Simulation summary

PBEsol+U run on BaFe2P2I2 in C2/m, No. 12, in the unit cell of BaFe2P2Br2 finished: DOS near EF (about ±0.2 eV) = 0.285 states/eV per atom, near-EF spin polarization = 39.08 %, maximum site-projected spin moment = 2.305 Bohr magnetons
PBE run on LuY2Fe3Ge6 in Cmmm, No. 65 finished: maximum site-projected spin moment = 1.790 Bohr magnetons
Tersoff (force field) run on SiGe in P3m1, No. 156, at 4 GPa finished: wavenumber of the lowest-lying optical phonon at the Brillouin zone centre (negative if imaginary) = 86.20 cm^-1
PBEsol run on B2NAs in R3m, on the lattice of B2NP finished: average nearest-neighbour interatomic distance = 1.661 Å, average distance from the As site to its 4 nearest neighbors = 1.909 Å
MACE-MPA-0 (machine-learned potential) run on gallium nitride finished: shear modulus (VRH average) = 102.0 GPa, Hill-averaged Young's modulus = 251.1 GPa, single-crystal elastic constant C11 = 309.8 GPa, single-crystal elastic constant C12 = 102.9 GPa, single-crystal elastic constant C13 = 56.24 GPa, single-crystal elastic constant C33 = 346.5 GPa [measured: shear modulus = 118 GPa, Young's modulus = 287 GPa (wurtzite), C11 = 374 GPa (wurtzite), C12 = 145 GPa (single crystal, 300 K), C13 = 106 GPa (single crystal, 300 K), C33 = 390 GPa (wurtzite, 298 K)]
PBE+D3(BJ) run on Sb2TeSe in P3m1, No. 156, in the unit cell of Bi2TeSe finished: average nearest-neighbour interatomic distance = 2.988 Å, mean radius of the first coordination shell around the antimony site = 3.004 Å
MACE-MPA-0 (machine-learned potential) run on Ge7C in Amm2, No. 38 finished: wavenumber of the lowest-lying optical phonon at the Brillouin zone centre (negative if imaginary) = 65.53 cm^-1
PBEsol run on Ba2YCu3O8 in P4/mmm, No. 123 finished: mean atomic volume = 12.1 Å^3/atom
PBEsol run on double perovskite La2CrFeO6 in R-3, No. 148 finished: computed E_gap = 0.34 eV
Stillinger-Weber (force field) run on W2Se3S, 2D form finished: wavenumber of the lowest-lying optical phonon at the Brillouin zone centre (negative if imaginary) = 121.9 cm^-1
PBE run on YBiO4 in I41/amd, No. 141 finished: mean atomic volume = 16.0 Å^3/atom
PBEsol run on Mg2SSe in R-3m, No. 166, under biaxial strain of +1.2% in the (11-20) plane finished: wavenumber of the lowest-lying optical phonon at the Brillouin zone centre (negative if imaginary) = 125.6 cm^-1
PBEsol run on AgCu3O2 in R-3m, No. 166 finished: electron effective mass m* = 0.79 m_e
PBEsol run on wurtzite aluminum phosphide, under uniaxial strain of +2% in the [1-100] direction finished: mean atomic volume = 20.7 Å^3/atom
PBE run on half-Heusler TaFeSb in F-43m finished: K0 = 176 GPa
LDA run on SrAgAs in P63/mmc, No. 194, under uniaxial strain of -1.2% in the [1-100] direction finished: mean atomic volume = 23.1 Å^3/atom [measured: unstrained SrAgAs (P63/mmc): volume = 24.55 Å³/atom (diffraction)]
PBE run on InGa2N2As in I-4m2, No. 119 finished: mean atomic volume = 16.8 Å^3/atom
PBE+D3 run on In3Ga5TeSe7 in Cm, No. 8, under biaxial strain of +2.4% in the (100) plane (remark: doubtful: the gap is so narrow that the bands may be crossed or inverted) finished: computed E_gap = 0.06 eV
PBEsol run on indium antimonide in Pa-3, No. 205 finished: mean atomic volume = 31.2 Å^3/atom [measured: InSb (F-43m): volume = 33.98 Å³/atom (diffraction)]
PBE+SOC run on Ag in Fm-3m (remark: doubtful) finished: DOS near EF (about ±0.2 eV) = 0.276 states/eV per atom
PBEsol run on Lu3AlO6 in Pm, No. 6 finished: electron effective mass m* = 0.34 m_e
PBE run on stannite-type silver zinc tin sulfide finished: formation enthalpy = -0.37 eV atom⁻¹
PBE+D3(BJ) run on Mo2S3Te in Imm2, -0.8% uniaxial strain along [100] (remark: doubtful: the gap is so narrow that the bands may be inverted) finished: electron effective mass m* = 0.65 m_e
PBE run on BaSiSO6 in F-43m (remark: without LO-TO splitting) finished: highest-frequency Γ mode without LO–TO splitting = 587 cm^-1
PBE run on molybdenum monocarbide in P63/mmc, No. 194, at 10 GPa finished: unit-cell edge length a = 2.883 Å, unit cell dimension c = 5.676 Å, calculated density = 8.775 g/cm³, average nearest-neighbour interatomic distance = 2.187 Å [measured: MoC (γ, hexagonal, P-6m2) at ambient pressure: density = 8.65 g/cm³]
PBE+D3(BJ) run on SbTaP2I2 in P-6m2, No. 187, at 0.5 GPa finished: change in cell volume = -1.385 %
PBE run on dicalcium stannide in Pnma, No. 62, shear strain of +0.75% between the [010] and [100] directions finished: average nearest-neighbour interatomic distance = 3.221 Å, shortest Sn–X distance (X in the first shell) = 3.158 Å, longest Sn–X distance (X = first-shell neighbor) = 3.708 Å
PBEsol run on IrCuAl2 in P63mc, No. 186, under uniaxial strain of -1.2% in the [1-100] direction finished: DOS near EF (about ±0.2 eV) = 0.398 states/eV per atom, E(ε) − E(0) = 1.375 meV atom⁻¹, longitudinal stress in uniaxial tension (+) or compression (−) = -2.515 GPa
PBE0@PBE run on InGaAl2O6 in R3, No. 146 finished: computed direct gap Eg,dir = 5.231 eV
PBE run on copper gallium oxide in R3m, No. 160, at 3 GPa finished: change in cell volume = -2.942 %
MACE-MPA-0 (machine-learned potential) run on Pb3ZrTi2O9 in Cmmm, No. 65, at 4 GPa finished: mean atomic volume = 13.1 Å^3/atom
PBEsol run on MoAg in Cmmm, No. 65, under biaxial strain of -0.8% in the (001) plane finished: DOS near EF (about ±0.2 eV) = 0.638 states/eV per atom, average Fermi velocity = 5.974 10⁵ m/s, E(ε) − E(0) = 2.768 meV atom⁻¹, average in-plane stress (σxx + σyy)/2 (tensile > 0) = -3.494 GPa